Calculated properties

Sc3Al5O12 (space group Ia-3d)
functional: DD-RSH-CAM
calculated excess of the smallest direct bandgap over the fundamental bandgap at the DD-RSH-CAM level: 0.04 eV

NaTa3O8 (space group Ibam, orthorhombic)
functional: r2SCAN
calculated bandgap: 3.22 eV

Sr4Ru2O9 (space group P321, trigonal)
functional: r2SCAN
formation energy: -2.32 eV/atom

Mg4CdS5 (space group P3m1, trigonal)
functional: r²SCAN+rVV10
formation energy: -1.47 eV/atom

gadolinium oxynitrate (space group Aem2, orthorhombic)
functional: r²SCAN+rVV10
ν of the most intense IR absorption: 1165 cm^-1
IR intensity of the strongest mode: 1176 km/mol per formula unit
volume-normalized sum of all IR mode intensities: 55.34 km/mol per Å³
relative contribution of the strongest band to the total infrared intensity: 29 %
ω_max(Γ) without LO-TO splitting: 1644 cm^-1

Sr16ErSc15O40 (space group Cm, monoclinic)
functional: r2SCAN
remark: 4f moments left out
magnetization M: 0.00 μB per atom

ThRhSb (space group F-43m, cubic)
functional: r2SCAN
atomic volume: 25.1 Å³ per atom

Na2TeO4 (space group Pbcn)
functional: HSE06
calculated minimum vertical gap between the valence and conduction bands: 3.89 eV

FeSi-type ruthenium monosilicide
functional: HSE06
calculated bandgap: 0.75 eV
experimental value: band gap = 0.31 eV (activated resistivity)

Ac4Pt3Te (space group P63/mmc)
functional: HSE06
calculated bandgap: 0.00 eV

AgBi2Te4 (space group R-3m, rhombohedral)
functional: r²SCAN+rVV10
magnetization M: 0.00 μB per atom

YCu2Te3 (space group C2/m, monoclinic)
functional: HSE06
formation energy: -0.74 eV/atom

Sr2ZnGa7 (space group P-4m2, tetragonal)
functional: r²SCAN+rVV10
elongation of the equilibrium morphology: 1.12
flatness of the Wulff construction: 1
Wulff-shape surface energy Σγ_hkl A_hkl/ΣA_hkl: 0.97 J m-2
formation energy at a particle size of 5 nm: -0.323 eV/atom
sphericity of the Wulff shape: 0.95

HfZrN (space group P3m1)
functional: r2SCAN
mass density: 9.85 g/cm³
E_compound − E_competing phases: 21 meV atom⁻¹
energy of cohesion: 6.99 eV/atom
Fermi-level density of states: 0.86 per eV per atom

ZrWO4 (space group I4_1/amd, tetragonal)
functional: r²SCAN+rVV10
formation energy: -2.78 eV/atom

copper(II) gallate (space group I4_1/amd, tetragonal)
functional: r²SCAN+U
maximum local magnetic moment: 0.74 μ_B
magnetic polarization J: 0.00 T
energetic preference for ferromagnetism over the lowest-lying alternative ordering: -4 meV per magnetic atom

AgSc7B24O48 (space group C2, monoclinic)
functional: PBE0
remark: the magnetic order is undecided
magnetization M: 0.03 μB per atom

Mg4TeSe3 (space group P-43m, cubic)
functional: r²SCAN+rVV10
shear modulus μ: 16 GPa
Young's modulus: 43 GPa

Mg2Cd3Se5 (space group I-4m2, tetragonal), copper substituting for magnesium (Cu_{Mg})
functional: r²SCAN+rVV10, against HSE06's band edges
acceptor level position above Ev: 1.48 eV
energy separation between the deepest defect level and the nearest band edge: 0.77 eV

antifluorite dicalcium germanide
functional: r²SCAN+rVV10
magnetization M: 0.00 μB per atom

Ho2Pd2Pb (space group Cmmm)
functional: r2SCAN
remark: 4f moments left out
magnetization M: 0.00 μB per atom

HfTa5C5 (space group C2/m, monoclinic)
functional: r2SCAN
formation energy: -0.76 eV/atom

CuGaTeS (space group Cc, monoclinic)
functional: r²SCANh
atomic volume: 22.6 Å³ per atom

MgRh3 (space group Pm-3m, cubic), elements: metals
functional: r2SCAN
lowest antisite pair formation energy: 0.04 eV

Sc4GaTe3 (space group P2/c, monoclinic), (010)-oriented surface
functional: r2SCAN
work function φ: 3.47 eV

beryllium carbide (space group Fm-3m, cubic), (111)-oriented surface
functional: r²SCAN+rVV10
ionization potential: 3.54 eV

GaGeSe3 (space group P-31m, trigonal), neutral selenium-site vacancy (V_{Se}), under selenium-rich conditions
functional: r²SCAN+rVV10
defect formation enthalpy ΔHf: 0.99 eV

stannite copper cadmium germanium selenide, (001)-oriented surface
functional: r2SCAN
remark: on (001), O next to Cu, H to Se
DFT-r2SCAN reaction barrier for H2O dissociation from the adsorbed molecular precursor: 1.83 eV
r2SCAN H2O(g) dissociative chemisorption barrier: 1.45 eV
EFS(H2O dissociation, adjacent fragments, r²SCAN): 1.28 eV
transition-state (TS) energy for H2O splitting at the r2SCAN level: 1.45 eV

bismuth niobate (space group Pnna, orthorhombic), magnesium interstitial defect (Mg_{i})
functional: the study of a defect (r²SCAN, against HSE06's band edges)
ΔHf of the defect at EF = E_VBM + Eg/2 in its most favorable growth limit: 0.43 eV
ΔEf of the interstitial (EF at mid-gap, μ of the pure element): -3.35 eV

Ti7Bi (space group I4/mmm)
functional: r²SCAN+rVV10
atomic volume: 18.1 Å³ per atom

BaSrNiWO6 (space group F-43m, cubic)
functional: r²SCAN+U+rVV10
maximum local magnetic moment: 1.72 μ_B
magnetic polarization J: 0.00 T
energetic preference for ferromagnetism over the lowest-lying alternative ordering: -14 meV per magnetic atom

Ga2MoO6 (space group Pbcn, orthorhombic), (010)-oriented surface
functional: r²SCAN+rVV10
IE (semilocal DFT): 6.58 eV
electron affinity (semilocal DFT): 4.44 eV